PBEsol+DMFT gives the mercury manganese telluride HgMnTe2 in P3m1 (remark: not the ground state) a calculated bandgap of 0.59 eV.
Experiment gives unstrained Sr2TiO4 (I4/mmm) a band gap of 3.25 eV (powder, photoelectrochemical photocurrent spectrum). r²SCAN gives Ruddlesden-Popper distrontium titanate (under +4.5% shear between [110] and [001]) a calculated bandgap of 2.41 eV.
PBEsol+DMFT predicts that Rh3Al4 in R-3m has a calculated bandgap of 0.00 eV.
HSE06+D3(BJ) gives C28H16S2 in P2_1/c a calculated bandgap of 2.60 eV.
GGA-PBEsol predicts that ordered Sn0.3Ge0.4Si0.3 in Imm2 (under biaxial strain of -0.75% in the (001) plane) has a calculated bandgap of 0.00 eV.
GGA-PBEsol predicts that Co2Pt2Rh3 in R3m (on the lattice of Co2Pt2Cu3) has a calculated bandgap of 0.00 eV.
HSE gives the Ta-Pd compound TaPd3 in Pmmn (with the lattice vectors of TaNi3) a calculated bandgap of 0.00 eV.
TPSS gives the rubidium thallium lutetium chloride Rb2TlLuCl6 in P4/mmm a calculated bandgap of 0.57 eV.
HSE predicts that Si7GeSn6 in Imm2 (at 2 GPa) has a calculated bandgap of 0.28 eV.
LDA (VWN) gives the Zr-Mo compound Zr3Mo5 in Im-3m a calculated bandgap of 0.00 eV.
HSE predicts that the copper strontium tin selenide Cu2SrSnSe4 in I-42m (under 6 GPa) has a calculated bandgap of 0.64 eV.
M08-SO predicts that the scandium zinc aluminum oxide ScZn3AlO6 in R3m (under 4.5 GPa) has a calculated bandgap of 6.70 eV.
HSE gives the titanium niobium molybdenum selenide Ti2NbMoSe8 in Cm ((100) in-plane biaxial strain of +1.5%, no out-of-plane cell relaxation) a calculated bandgap of 0.00 eV.
HSE predicts that Ti4PtAl5 in P4/mmm has a calculated bandgap of 0.00 eV.
HSE gives Pt4GeSi in P4/mmm a calculated bandgap of 0.00 eV.
DFT-LDA predicts that C6H4ClN3 in P-1 has a calculated bandgap of 2.72 eV.